Computed values

* KNbSb2 (space group P-6m2): the learned potential PET-MAD, at its own relaxed structure and not DFT's volume in a learned potential, at its own relaxed structure 28.50 Å³ per atom, formation energy in a learned potential, at its own relaxed structures -0.405 eV per atom, energy above rivals in a learned potential, at its own relaxed structures 59 meV per atom
* Ca2GaSi3 (space group P3m1): r2SCAN+rVV10 net moment 0.00 μB/atom
* MgIr₂Al₂ intermetallic (space group I4/mmm): r2SCAN+rVV10 volume 14.3 Å³/atom
* KBr₃ (potassium bromide) (space group Pnma): r²SCAN density 3.48 g/cm³, energy above competing phases -32 meV/atom, cohesive energy 2.25 eV/atom
* PdSiS (space group Pca2₁): r2SCAN+rVV10 static permittivity 22.8
* LiPd₄Al₃ intermetallic (space group Im3̄m): r²SCAN width of the hyperbolic range of photon energy 0.00 eV, chroma C* 24, lightness L* 82, redness a* 4, yellowness b* 24, least plasma energy over polarisations 7.03 eV
* Pd₆In₂B (palladium indium boride) (space group Fm3̄m): r²SCAN energy of formation -0.53 eV/atom
* TaBO₄ (space group I4₁/amd): r²SCAN volume 8.8 Å³/atom; vs measured: volume 8.82 Å³/atom (diffraction)
* Rh3InPb2 (space group P-6m2), wavelength: 633, thickness: 10: r2SCAN+rVV10, for the best-conducting or the mean polarisation energy of the lowest plasmon for the best-conducting or the mean polarisation 11.64 eV
* InCa₂Te₂I₃ (space group P3m1): HSE computed band gap 1.45 eV
* RhAsS (space group Pca2₁): r²SCAN (remark: without LO-TO splitting) top optical phonon 386 cm-1
* SmVO4 (space group I41/amd): r²SCAN density 5.23 g/cm³, energy above competing phases -234 meV/atom